NaBa4B10O18BrF2 (P2_1/c, No. 14) by DFT (r2SCAN) → mean Bader effective charge Q_B of Na 0.89 e, mean Bader effective charge Q_B of Ba 1.68 e, mean Bader effective charge Q_B of B 2.43 e, mean Bader effective charge Q_B of O -1.64 e, mean Bader effective charge Q_B of Br -0.78 e, mean Bader effective charge Q_B of F -0.86 e
Na3BeO3 (P2_1/c, No. 14) by DFT (r2SCAN) → m*_h,∥c 11 m_0, m_h* (∥ b) 12 m_0
kyanite (Al2SiO5) (P-1, No. 2) by DFT (r2SCAN) → Pugh's ratio B/G 1.43, longitudinal elastic wave velocity (v_l) 10.1 km s⁻¹, transverse sound velocity 6.05 km s⁻¹, average elastic wave velocity v_m 6.69 km s⁻¹, Debye characteristic temperature 952 K, κ_L,min 2.8 W/m·K; vs lab value: longitudinal speed of sound 9.211 km/s (polycrystal, 97.6% dense, ultrasonic pulse transmission), transverse speed of sound 5.371 km/s (polycrystal, 97.6% dense, ultrasonic pulse transmission); Al2SiO5 (Pnma): Debye temperature 900 K (calorimetric, adiabatic calorimetry below about 20 K); Al2SiO5 (Pnnm): mean speed of sound 6.204 km/s (measured elastic constants)
Na3MoF7 (Cm, No. 8) by r²SCAN+U → average QTAIM atomic volume of Na 8.4 Å3, average QTAIM atomic volume of Mo 10.5 Å3, average QTAIM atomic volume of F 15.2 Å3
Cu4Au (C2/m, No. 12) by DFT (r2SCAN) → enthalpy of formation 0.00 eV/atom
K4LiPu3O12 (P1) by r²SCAN+U → enthalpy of formation -2.45 eV/atom
Cu7As (Pmmn) by r²SCAN+rVV10 → σ_abs/V for a small spherical nanoparticle in water at λ = 400–700 nm 24 μm²/μm³, σ_abs/V for a small spherical nanoparticle in water at λ = 700–1350 nm 2.2 μm²/μm³
VF4 (vanadium tetrafluoride) (Cmmm, No. 65) by r²SCAN+U+rVV10 → EFG V_zz (V) -3.84 ×10²¹ V/m², electric field gradient asymmetry η at the vanadium nucleus 0.87, magnitude of C_Q(V) 4.83 MHz, highest ν_NQR(V) 0.950 MHz